Mg4SnTe5 (space group Immm) by r2SCAN (remark: without LO-TO splitting) → top optical phonon 237 cm-1
trigonal HgCd3S2Te2 (space group P3m1), same cell size and shape as HgZn3S2Te2 by PBEsol (remark: without LO-TO splitting) → top optical phonon 334 cm-1
Cu3N (space group P6322), on the lattice of Ni3N by r2SCAN (remark: without LO-TO splitting) → top optical phonon 625 cm-1; vs measured: Cu3N (cubic anti-ReO3, Pm-3m): highest zone-centre phonon 629.1 cm⁻¹ (film, FTIR reflectivity and transmissivity)
cubic Sr2ScNbO6 (space group Fm-3m) by PBEsol (remark: without LO-TO splitting) → top optical phonon 853 cm-1
Sn2S3Se (space group P-1), -0.8% biaxial strain in the (100) plane by r²SCAN+D3(BJ) (remark: without LO-TO splitting) → top optical phonon 337 cm-1
cubic AlAsO4 (space group F-43m) by PBEsol+U (remark: without LO-TO splitting) → top optical phonon 1075 cm-1
tetragonal Nb4Co3Ir (space group I4/mmm) by r2SCAN (remark: without LO-TO splitting) → top optical phonon 273 cm-1
tetragonal YCu4Zn2 (space group I4/mmm), +2.25% isotropic strain within the (001) plane by HSE06 (remark: without LO-TO splitting) → top optical phonon 259 cm-1
TaNbMo4 (space group P-3m1) by PET-OMat-S (machine-learned potential) (remark: without LO-TO splitting) → top optical phonon 249 cm-1
NiAgAl (space group Cmcm), on the lattice of NiCuAl by r2SCAN (remark: without LO-TO splitting) → top optical phonon 435 cm-1
rhombohedral ordered Si0.5Ge0.3Sn0.2 (space group R3m), 2 GPa by PET-OMat-S (machine-learned potential) (remark: without LO-TO splitting) → top optical phonon 482 cm-1
orthorhombic RaAu2F6 (space group Immm) by PET-MAD-S 1.6 (machine-learned potential) (remark: without LO-TO splitting) → top optical phonon 466 cm-1
trigonal Na3BrF2 (space group P-3m1) by r2SCAN (remark: without LO-TO splitting) → top optical phonon 311 cm-1
L12 Ni3Ge by vdW-DF-cx (remark: without LO-TO splitting) → top optical phonon 293 cm-1
tetragonal Mg4Zn3In (space group P4/mmm) by HSE06 (remark: without LO-TO splitting) → top optical phonon 267 cm-1
rhombohedral HgCN2 (space group R-3m) by PET-OMAD-S (machine-learned potential) (remark: without LO-TO splitting) → top optical phonon 1969 cm-1
hexagonal LiSr2CuBi2 (space group P-6m2) by PBEsol (remark: without LO-TO splitting) → top optical phonon 385 cm-1
tetragonal MgBe2ZnS4 (space group P-42m), +2% equibiaxial strain in (001), other strain components zero by r2SCAN (remark: without LO-TO splitting) → top optical phonon 531 cm-1
orthorhombic CsAg2Cl3 (space group Immm) by GAM (remark: without LO-TO splitting) → top optical phonon 179 cm-1
columbite-type SnO2, under +3.6% shear between [010] and [100] by r2SCAN (remark: without LO-TO splitting) → top optical phonon 748 cm-1; vs measured: unstrained SnO2 (rutile, P42/mnm): highest zone-centre phonon 779.5 cm⁻¹ (powder, 80 K, Raman spectroscopy)
monoclinic Ag2CdSiSSe3 (space group Cm), +2% equibiaxial strain in (001), other strain components zero by PBEsol (remark: without LO-TO splitting) → top optical phonon 440 cm-1
D022 VNi3 by PET-OMAD-S (machine-learned potential) (remark: without LO-TO splitting) → top optical phonon 271 cm-1
orthorhombic Cs2PtCl2Br2 (space group Pmm2), -3% equibiaxial strain in (001), other strain components zero by r2SCAN (remark: without LO-TO splitting) → top optical phonon 303 cm-1
tetragonal AuAg3 (space group I4/mmm), -3% isotropic strain within the (001) plane by PBEsol (remark: without LO-TO splitting) → top optical phonon 170 cm-1